DFT results

Crystal & Symmetry & Theory & Remark & Result & experimental value \\
\hline
ZrTi$_{2}$N & Cmmm, No. 65 & PET-OMAD-S (machine-learned potential) & - & minimum optical phonon frequency ω$_{min}$ at the Γ point (imaginary modes negative) 160.3 1/cm & - \\
Mg$_{3}$CuZn$_{2}$CdSi$_{2}$ & Amm2, No. 38 & PET-MAD-S 1.6 (machine-learned potential) & - & formation energy per atom -0.05 eV atom⁻¹ & - \\
zirconium disilicide & Cmcm, No. 63 & HSE06 & - & cell volume per atom 16.5 A^3/atom & volume = 16.71 Å³/atom (diffraction) \\
ordered Sr$_{0.8}$Ca$_{0.2}$O & I4/m, No. 87 & GGA-PBEsol & - & elastic stiffness constant C$_{33}$ 190.5 GPa; elastic stiffness constant C$_{44}$ 57.36 GPa; Poisson's ratio (Hill) 0.235; polycrystalline P-wave velocity 6.128 km/s; aggregate shear-wave velocity V$_{S}$ 3.608 km/s; elastic Debye temperature θ$_{D}$ 469.9 K & - \\
ordered KBr$_{0.8}$I$_{0.2}$ & C2/m, No. 12 & PET-MAD-S 1.6 (machine-learned potential) & - & cell volume per atom 37.7 A^3/atom & - \\
MnCo & P4/mmm, No. 123 & GGA-PBEsol & not the ground state; doubtful & D(E) averaged from about 0.2 eV below to about 0.2 eV above E$_{F}$ 1.182 states/eV per atom; mean carrier speed at the Fermi energy 3.453 10⁵ m/s; largest atomic spin magnetic moment 0.841 μB; ΔE relative to the CsCl-type structure -27.74 meV per atom & - \\
kesterite CdCu2GeSe4 & I-4 & SOGGA & - & R(589 nm) 26.71 %; index of refraction n for 589 nm light 2.914; extinction coefficient κ (λ = 589 nm) 0.764; index of refraction n for 193 nm light 1.970; extinction coefficient κ (λ = 193 nm) 2.043 & - \\
RuAg$_{2}$Cu$_{3}$ & P3m1, No. 156 & r2SCAN-L & doubtful: it includes the strain energy of another functional's geometry & formation energy per atom 0.25 eV atom⁻¹ & - \\